Simulation summary

Pb2HfRuO6 [Fm-3m] by MACE-MPA-0 (machine-learned potential) -> bulk modulus 165 GPa
MnP-type GePd by PET-OMat-S (machine-learned potential) -> cell volume per atom 17 Å³ per atom [experiment: volume 15.75 Å³/atom (diffraction)]
Zn4InScO7 [P63/mmc], +3% biaxial strain in the (0001) plane, other dimensions held by DFT (PBE) -> strain energy per atom 21.52 meV atom⁻¹, average in-plane stress (σ$_{xx}$ + σ$_{yy}$)/2 (tensile > 0) 8.616 GPa
Si$_4$Ti$_3$W [Pmm2], -1.5% uniaxial strain parallel to [001] by DFT (PBE) -> cell volume per atom 15 Å³ per atom